Calculated properties

When Zr₂Co₂Ag (space group Immm) (ε_biax = +0.75% in the (001) plane) is calculated with TM, the magnetization M is 0.16 μ_B/atom.

We ran DFT-LDA on L12 Fe₃Pt (space group Pm3̄m) (ε_biax = -2.4% in the (110) plane) and found that its magnetization M is 2.03 μ_B/atom. In the lab, unstrained Fe3Pt (Cu3Au type, Pm-3m) shows a saturation moment per atom of 2.24 μB (0 K, ordered state).

We ran r2SCAN+rVV10 on NiMoO₃ (space group R3̄) (ε_biax = +2% in the (0001) plane) and found that its magnetization M is 0.20 μ_B/atom.

We ran WC on VPt3 (space group Pm-3m) (remark: doubtful) and found that its magnetization M is 0.32 μ_B/atom. In the lab, it shows a saturation moment per atom of 0.025 μB (4.2 K, high-field magnetization to 150 kOe).

We ran r2SCAN meta-GGA on CoCu5 (space group P4/mmm) (+1.5% uniaxial strain along [001]) and found that its magnetization M is 0.31 μ_B/atom.

We ran DFT-LDA on Mg₂EuAs₂ (space group P3̄m1) and found that its magnetization M is 1.39 μ_B/atom.

We ran DFT-LDA on Fe3Ge (space group Pm-3m) and found that its magnetization M is 1.49 μ_B/atom. In experiments on it, the saturation moment per atom is 1.65 μB (cubic).

When Cr₃Si (space group Fm3̄m) (+1.6% strain applied along the [001] axis) is calculated with r2SCAN meta-GGA (remark: doubtful), the magnetization M is 0.50 μ_B/atom.

We ran r2SCAN meta-GGA on SrCu2F6 (space group P-31m) and found that its magnetization M is 0.22 μ_B/atom.

When TaIrTiAl (space group F4̄3m) is calculated with vdW-DF-C09 (remark: not the ground state), the magnetization M is 0.50 μ_B/atom.

When FeCuC₅N₆O (space group I4mm) ((001) in-plane biaxial strain of +2.4%, no out-of-plane cell relaxation) is calculated with WC, the magnetization M is 0.07 μ_B/atom.

We ran LDA+U on Ce₂O₂Se (space group P3̄m1) and found that its magnetization M is 0.40 μ_B/atom.

When CrSiTe₃ (space group R3̄) is calculated with HSE06+D3(BJ), the magnetization M is 0.60 μ_B/atom. Measurements on CrSiTe3 (R-3) find a saturation moment per atom of 0.6 μB (layered van der Waals honeycomb, single crystal, 2 K, isothermal magnetization).

We ran SCAN+rVV10 on MnZnSe2 (space group P-4m2) (remark: not the ground state) and found that its magnetization M is 1.25 μ_B/atom.

We ran optB86b-vdW on TiMnIrNi (space group Pmmm) (remark: not the ground state) and found that its magnetization M is 0.89 μ_B/atom.

When FeCoNi₄ (space group Pmm2) is calculated with r2SCAN meta-GGA, the magnetization M is 1.26 μ_B/atom.

When Ti₂Fe₃S₄ (space group Cm) is calculated with HSE06 hybrid DFT (remark: doubtful), the magnetization M is 0.89 μ_B/atom.

When Mn₂CoGe (space group F4̄3m) (-1.5% strain applied along the [001] axis) is calculated with GGA-PBEsol, the magnetization M is 0.75 μ_B/atom. As measured, unstrained Mn2CoGe (F-43m) has a saturation moment per atom of 0.7475 μB (polycrystal, 5 K, SQUID).

We ran SCAN on theta-MnN (ε_biax = +2.4% in the (001) plane) and found that its magnetization M is 0.00 μ_B/atom.

When Mn₂PtSn (space group F4̄3m) is calculated with optPBE-vdW (remark: not the ground state), the magnetization M is 1.73 μ_B/atom.

When NiZrF₆ (space group Fm3̄m) ((001) in-plane biaxial strain of +1.5%, no out-of-plane cell relaxation) is calculated with PBE0-1/3, the magnetization M is 0.25 μ_B/atom.

We ran rev-vdW-DF2+U on Sc₃VO₄Br₄ (space group Fmm2) and found that its magnetization M is 0.17 μ_B/atom.

When MoTeS₄ (space group P2/m) ((100) in-plane biaxial strain of +3%, no out-of-plane cell relaxation) is calculated with optB88-vdW, the magnetization M is 0.33 μ_B/atom.

We ran HSE06 hybrid DFT on V₆AlGa (space group Pm3̄) (at the lattice parameters of V₆AlSn) and found that its magnetization M is 0.52 μ_B/atom.

When RhCu (space group P4/mmm) is calculated with GGA-PBEsol, the magnetization M is 0.20 μ_B/atom.

We ran r2SCAN meta-GGA on MnFePt₂ (space group I4̄m2) and found that its magnetization M is 0.15 μ_B/atom.

When PtNi₄ (space group I4/m) is calculated with PBEsol+SOC, the magnetization M is 0.56 μ_B/atom.

We ran r2SCAN meta-GGA on SrTiF5 (space group C2/c) (at 6 GPa) and found that its magnetization M is 0.14 μ_B/atom.

When Pt₃Rh (space group P6̄m2) (at the lattice parameters of Pt₃Au) is calculated with r2SCAN meta-GGA, the magnetization M is 0.62 μ_B/atom.

When CuAgMnSnSe₄ (space group I4̄) is calculated with r2SCAN meta-GGA, the magnetization M is 0.62 μ_B/atom.

When TiCu₂Al₂ (space group I4/mmm) is calculated with r2SCAN+rVV10, the magnetization M is 0.17 μ_B/atom.

When antiperovskite Co₄N (ε_biax = -1.5% in the (111) plane) is calculated with GGA-PBEsol, the magnetization M is 1.22 μ_B/atom.